Formula	Symmetry	Case	Theory	Volume [Å³ per atom]	measured
C$_{12}$H$_{16}$Cl$_4$N$_2$O$_6$Pt	P$\bar{1}$, triclinic	pressurized to 4 GPa	HSE06+D3(BJ)	9.4	C12H16Cl4N2O6Pt (P-1) at ambient pressure: volume 11.36 Å³/atom (173 K, diffraction)
Ge$_2$Li	R$\bar{3}$m, rhombohedral	-	r²SCAN-L	19.3	-
Cl$_2$FSn	I4/mmm, tetragonal	-	PET-OMat-S+D3(BJ) (machine-learned potential)	29.9	-
RbNa5As2	P3m1	-	r²SCAN0	28.0	-
CdPb$_3$SeTe$_3$	Cm, monoclinic	-	r2SCAN meta-GGA	32.2	-
AlAu$_8$Zn$_2$	C2/m, monoclinic	biaxially strained by -1% in the (100) plane	r2SCAN meta-GGA	16.7	-
Br$_3$Se	Cm, monoclinic	pressurized to 1 GPa	PET-OMat-S+D3(BJ) (machine-learned potential)	29.1	-
CHf$_6$O$_2$	P$\bar{3}$1m, trigonal	-	PET-MAD-S 1.6 (machine-learned potential)	15.5	-
CoCrPt$_6$	P4mm, tetragonal	biaxially strained by -2% in the (001) plane	DFT (PBEsol)	14.0	-
TaMoN2	Pmm2	Pmm2 order with 17% unlike pairs	r2SCAN meta-GGA	10.4	-
Al$_3$CoIrNiZr$_3$	P$\bar{6}$, hexagonal	-	r2SCAN meta-GGA	16.2	-
B$_2$O$_6$PtSr	R$\bar{3}$, rhombohedral	biaxially strained by -3.6% in the (0001) plane	r2SCAN meta-GGA	11.3	-
Ge$_2$PbSn	Pmn2$_1$, orthorhombic	-	r2SCAN meta-GGA	30.2	-
C$_4$H$_7$BrINTe$_2$	Cc, monoclinic	pressurized to 9 GPa	PET-OMat-S (machine-learned potential)	12.1	-
AuCu2GaTe4	Fmm2	-	PET-MAD-S 1.6 (machine-learned potential)	27.3	-
GaN$_4$Sc$_3$	P$\bar{6}$m2, hexagonal	-	MACE-MPA-0 (machine-learned potential)	13.0	-
CoIrMgSn	F$\bar{4}$3m, cubic	-	MACE-MPA-0 (machine-learned potential)	15.4	-
SrCaLa2CoTe2O12	R3	-	r2SCAN meta-GGA	12.9	-
Ta11Cr	Cmmm	+0.8% biaxial strain in the (001) plane	r2SCAN meta-GGA	17.7	-
BiCuSn	P$\bar{4}$3m, cubic	-	PET-OMat-S (machine-learned potential)	25.0	-
KCN	R3m	-	DFT (PBEsol)	18.7	-
delta-NW	P$\bar{6}$m2, hexagonal	-	rSCAN	10.1	volume 10.23 Å³/atom (diffraction)
Br$_6$Li$_2$Ti	P$\bar{3}$1m, trigonal	-	MACE-MPA-0+D3(BJ) (machine-learned potential)	25.1	-
Xe	Fm$\bar{3}$m, cubic	-	DFT-LDA	50.0	-